Simulation summary

r²SCAN gives VNi₄As₂ (P4₂/mnm, No. 136) a ρ of 8.12 g/cm^3, a formation energy with respect to competing phases of 64 meV/atom, a cohesion energy of 4.41 eV/atom and a total DOS at the Fermi energy of 0.63 per eV per atom.
r²SCAN+U predicts that SrMnO2 (Cmc21) has a ΔEf of -2.50 eV/atom.
r²SCANh gives SrCdBiH (R3̄m, No. 166) a calculated minimum direct band gap of 0.93 eV and a ρ of 6.22 g/cm^3.
PBE predicts that Ba₂TmNbO₆ (I4/m, No. 87) (remark: 4f moments left out) has a total magnetic moment per atom of 0.00 μB per atom.
r²SCANh gives Lu₃Hf₄Nb₃O₂₀ (C2/c, No. 15) a total magnetic moment per atom of 0.00 μB per atom.
evGW0 gives KAsO3 (Pbcm) a calculated band-gap energy of 6.71 eV.
r²SCAN gives Li₃Ni₂Si₂ (R3̄m, No. 166) a total magnetic moment per atom of 0.00 μB per atom.
r²SCAN+rVV10 gives NbIBr3 (Immm) a ρ of 4.93 g/cm^3, a formation energy with respect to competing phases of 4 meV/atom and a cohesion energy of 3.48 eV/atom.
r²SCAN gives Sc6NiSi3 (Amm2) an atomic volume of 19.1 Å³ per atom.
r²SCAN predicts that K₂Ba₂W₃O₁₂ (C2, No. 5) has a ΔEf of -2.63 eV/atom.
r²SCAN gives rock salt sodium fluoride (Fm3̄m, No. 225) a ΔEf of -2.95 eV/atom. Experimentally, it has a formation enthalpy of -576.6 kJ/mol (villiaumite).
PBE predicts that Eu₂O₂H (R3m, No. 160) has a ρ of 7.15 g/cm^3, a formation energy with respect to competing phases of 58 meV/atom, a cohesion energy of 4.65 eV/atom and a total DOS at the Fermi energy of 0.51 per eV per atom.
r²SCAN+U gives NaCo2Mo2O10H3 (C2/m) a total magnetic moment per atom of 0.00 μB per atom.
PBEsol+DMFT at 600 K, paramagnetic gives Y₂Mn₃O₆ (C2/m, No. 12) (double counting: following, kelvin: 600) a DMFT band gap in the paramagnetic phase of 3.7 eV, a largest long-lived local moment along one axis in paramagnetic DMFT of 4.8 μ_B and a maximum DMFT instantaneous local moment √⟨m_z²⟩ of 4.86 μ_B.
DD-r²SCANH with spin-orbit coupling gives CsAgCl₂ (C2/c, No. 15) a calculated band-gap energy of 5.80 eV. Experimentally, CsAgCl2 (Cmcm) has an optical gap of 4.17 eV (powder, UV-vis spectrum).
HSE06 gives RbLuInF₇ (P6₃, No. 173) a calculated band-gap energy of 7.64 eV.
r²SCAN+D4 predicts that TeSe₂ (P3̄m1, No. 164) has an atomic volume of 27.7 Å³ per atom.
r²SCAN, Reuss's bound at 300 K predicts that potassium tricyanomethide (KC₄N₃) (R3̄c, No. 167) has a bulk modulus (Reuss bound) at 300 K calculated with r²SCAN of 5 GPa.
r²SCAN gives La₅Rh₃Sb₂ (I2₁3, No. 199) (non-spin-polarized) an atomic volume of 26.2 Å³ per atom.
HSE06 gives PbSnS₂ (Pmc2₁, No. 26) a calculated minimum direct band gap of 1.72 eV.
r²SCAN+rVV10 gives palladium(III) chloride (PdCl₃) (C2/m, No. 12) a total magnetic moment per atom of 0.00 μB per atom.
HSE06 gives Na₂ThN₂ (P3̄m1, No. 164) a calculated minimum direct band gap of 3.17 eV.
the RPA on formation and cohesion (on PBEsol's orbitals) predicts that YCu₂Si₂ (I4/mmm, No. 139) has a RPA formation energy of -0.60 eV/atom and a RPA cohesive energy of 4.43 eV/atom.
r²SCAN predicts that Ca₂Co₃Fe₂O₁₀ (P1, No. 1) has a site magnetic moment (max.) of 3.78 μ_B and a min(E_non-FM) − EFM of -6 meV per magnetic atom.